[SevenNet-l3i5 (machine-learned potential)] Fe4P2O11 in P-1, #2 (remark: not the ground state): Debye temperature Θ_D from the average sound velocity = 573.8 K
[vdW-DF-cx] Al8Rh3Ni in Pm-3m, #221: calculated band-gap energy = 0.00 eV
[HSE] MnC2O6 in R-3, #148, 2D slab, 4 layers: magnetic moment = 0.33 μ_B/atom
[LMBJ] Cd2MgTe3 in P2_1, #4: calculated largest gap near E_F = 2.222 eV, calculated E_LUMO − E_HOMO = 2.222 eV
[PBEsol+D3(BJ)] BiSrLi in P4/nmm, #129, (100) facet, 4.8 Å film (remark: doubtful: it includes the strain energy of another functional's geometry): E_surf = 0.94 J/m²
[GGA-PBEsol] YAsTe in Pnma, #62, (001) facet, 4.0 Å film: electron work function = 5.13 eV
[rev-vdW-DF2] NiTeBr in P-1, #2: volume per atom = 22.5 A^3/atom
[EAM (force field)] MoW9Ta2 in P-3m1, #164, (10-10) facet, 11.6 Å film: E_surf = 2.88 J/m²
[r²SCAN] CdMg2Se3 in Cc, #9, substitutional As impurity at the Se site (AsSe) (site 3 of 3), 16.7% As (remark: doubtful: the moment doesn't fit the electron count, so bands are partly filled on this k-mesh): total spin magnetic moment of the cell = 0.527 μB, largest atomic spin magnetic moment = 0.214 μB
[r²SCAN] Co7Zr4Ge6 in Im-3m, #229, substitutional Al impurity at the Co site (AlCo) (6-fold site), 1 in 14: a-axis length = 7.882 Å, average distance from the dopant site to its 6 nearest neighbors = 2.614 Å, relative change in mean atomic volume = 2.184 %
[HSE12s] Sc3Zn2Ga in P-3m1, (11-20) surface, 7.0 Å film: density of states within about 0.2 eV of the Fermi energy = 0.652 states/eV per atom
[PET-OMat-S (machine-learned potential)] Co2SmB2 in I4/mmm, #139: volume per atom = 12.5 A^3/atom
[HSE12] ZnPt3Ti2 in C2/m, #12, (100) facet, 8.2 Å film (remark: doubtful: it includes the strain energy of another functional's geometry): E_surf = 1.94 J/m²
[MACE-MPA-0 (machine-learned potential)] NiCo5Ir in I4mm, #107: frequency of the lowest Γ-point optical mode (negative values denote imaginary frequencies) = 77.43 1/cm
[HSE] Ni3P, (001)-cut slab, about 10 Å thick, with Cu for the outermost Ni: density of states within about 0.2 eV of the Fermi energy = 0.267 states/eV per atom
[GGA-PBEsol] HgNaF3 in R3c, #161 (remark: doubtful): hole effective mass (harmonic mean over directions) = 2.333 m_e
[r²SCAN] NbVInC in P-3m1, Ga substituting for In, 25% Ga: a-axis length = 3.102 Å, unit-cell edge length c = 13.68 Å, average distance from the dopant site to its 12 nearest neighbors = 2.934 Å, relative change in mean atomic volume = -2.700 %
[r²SCAN+rVV10] Ba3RuFe2O9 in P-3m1, Re substituting for Fe, 1 in 4: substitution energy E_sub = -2.25 eV
[r²SCAN+rVV10] Rb2KOCl in Cmcm, neutral Li interstitial, 30-atom cell, from the pure elements (remark: doubtful: it includes the strain energy of another functional's geometry): defect formation energy = 0.21 eV
[GGA-PBEsol] HgSn2Pb2S5 in Cm, #8, (010) facet, 8.3 Å film: CBM depth below vacuum = 3.63 eV
[GGA-PBEsol] HfZrCN in P4mm, neutral N vacancy (next to 2 Hf and 4 Zr), 48-atom cell: density of states within about 0.4 eV of the Fermi energy = 0.229 states/eV per atom
[HSE] Al2BP2As in I-4m2, (100) surface, 3.6 Å film: ionization potential = 5.65 eV
[HSE] Eu2PBr in R-3m, #166, (10-10) facet, 7.3 Å film: magnetic moment = 3.50 μ_B/atom
[LDA] Ni: volume per atom = 10.0 A^3/atom; vs experiment: volume 10.94 Å³/atom (293 K, diffraction)